First-principles data

Crystal & Symmetry & System & Theory & Result & lab value \\
\hline
SnIrRhTe & #31 & - & DFT-HSE06 & calculated energy gap 0.00 eV & - \\
RhSiAsP & P21 & - & DFT-r2SCAN & average volume per atom 16.8 A^3/atom & - \\
RhNiMg$_2$As$_2$ & #115 & - & DFT-r2SCAN & formation energy from the elements -0.46 eV atom⁻¹ & - \\
Y$_6$Nd$_6$B$_5$I$_{49}$ & #5 & - & DFT-r2SCAN & average volume per atom 48.0 A^3/atom & - \\
ordered In$_{0.5}$Al$_{0.5}$Se (310) & #140 & - & r²SCAN+rVV10 & specific surface energy 0.38 J/m² & - \\
MgCrO4 & P-1 & - & DFT-r2SCAN & average volume per atom 12.0 A^3/atom & MgCrO4 (Cmcm): volume 11.78 Å³/atom (diffraction) \\
Nb$_3$Pb$_2$AgO$_{10}$ & #8 & - & HSEsol & calculated energy gap 1.12 eV & - \\
Sn2SiSe4 & P212121 & (100) surface & r²SCAN+rVV10 & specific surface energy 0.22 J/m² & - \\
Nb5Ge3B & Pnma & - & DFT-r2SCAN & average volume per atom 15.7 A^3/atom & - \\
Mo$_3$MnNi$_2$Sr$_6$O$_{18}$ & #2 & - & DFT-r2SCAN & maximum local moment m$_{max}$ 3.89 μ_B; net magnetization 0.00 T; lowest energy among non-FM spin configurations, referenced to FM -41 meV per magnetic atom & - \\
SnLa$_2$Pb$_4$Te$_9$ (132) & #12 & - & r²SCAN+rVV10 & specific surface energy 0.32 J/m² & - \\
Hf3Ge & P42/n & (100) surface & DFT-r2SCAN & WF 3.62 eV & - \\
Cd4Ta2O9 & P21/c & - & DFT-HSE06 & calculated energy gap 3.82 eV & - \\
CsNi3Ge2Si2 & R-3m & no spin & r²SCAN+rVV10 & crystallographic density D$_x$ 5.69 g/cm3; cohesion energy 4.43 eV atom⁻¹; electronic DOS g(E$_F$) 0.328 per eV per atom & - \\
Pt$_3$Pd$_4$Ni$_2$ & #107 & - & DFT-r2SCAN & maximum local moment m$_{max}$ 1.12 μ_B; net magnetization 0.41 T; unsigned degree of spin polarisation at E$_F$ 48 %; lowest energy among non-FM spin configurations, referenced to FM 8 meV per magnetic atom & - \\
ZrSc$_2$Ge$_5$Te & #59 & - & DFT-r2SCAN & magnetic moment 0.00 Bohr magnetons per atom & - \\
MnTiSb & #62 & - & DFT-r2SCAN & maximum local moment m$_{max}$ 3.46 μ_B; net magnetization 0.43 T; unsigned degree of spin polarisation at E$_F$ 57 %; lowest energy among non-FM spin configurations, referenced to FM 81 meV per magnetic atom & - \\
AlPt$_3$Fe$_2$ & #11 & - & DFT-r2SCAN & magnetic moment 1.18 Bohr magnetons per atom & - \\
Pt$_4$IrCo$_4$ & #12 & - & DFT-r2SCAN & average volume per atom 13.5 A^3/atom & - \\
AlLiSiTe$_2$Se$_2$ & #5 & - & DFT-HSE06 & calculated energy gap 2.72 eV & - \\
CoCrO3 & R-3 & - & r²SCAN+U & maximum local moment m$_{max}$ 2.36 μ_B; net magnetization 0.00 T; lowest energy among non-FM spin configurations, referenced to FM -49 meV per magnetic atom & - \\
Ir$_7$Mg$_4$Si$_6$ & #229 & - & DFT-r2SCAN & average volume per atom 14.8 A^3/atom & - \\
Hg$_2$Ti$_3$B$_4$ & #164 & - & r²SCAN+rVV10 & average volume per atom 12.1 A^3/atom & - \\
Cd$_2$O$_3$ & #166 & - & DFT-r2SCAN & crystallographic density D$_x$ 6.95 g/cm3; energy above the convex hull of competing phases 152 meV atom⁻¹; cohesion energy 2.99 eV atom⁻¹ & - \\
Ag$_{2}$BeSiSe$_{4}$ & I$\bar{4}$ & carriers: holes & HSE06 without spin-orbit coupling, at 300 K & hole density-of-states effective mass (HSE06, no SOC) 1.33 m_e & - \\
SrLiAs (111) & #62 & - & r²SCAN+rVV10 & specific surface energy 0.90 J/m² & - \\
AuLi$_5$O$_4$ & #12 & - & DFT-r2SCAN & average volume per atom 10.2 A^3/atom & - \\
As$_{15}$Te$_2$S$_{16}$Br$_{15}$ & #1 & no spin & HSE06+D3 & average volume per atom 24.4 A^3/atom & - \\
CaY$_{6}$ZrON$_{7}$ & P4/mmm & - & r²SCAN+rVV10 & modulus of rigidity 129 GPa; Young's modulus (Y) 310 GPa & - \\
cubic pyrochlore Nb$_2$Cd$_2$O$_7$ & - & - & DFT-r2SCAN & crystallographic density D$_x$ 6.19 g/cm3; energy above the convex hull of competing phases 13 meV atom⁻¹; cohesion energy 5.52 eV atom⁻¹ & density 6.28 g/cm³ (cubic, 298 K) \\
AlAgSeS & #1 & - & DFT-HSE06 & calculated smallest direct gap 2.85 eV; bandgap calculated with spin–orbit coupling (SOC) 2.81 eV & - \\
WC & #194 & no spin & DFT-r2SCAN & formation energy from the elements 0.06 eV atom⁻¹ & WC (simple hexagonal metal sublattice, P-6m2): formation enthalpy -41 kJ/mol (298 K) \\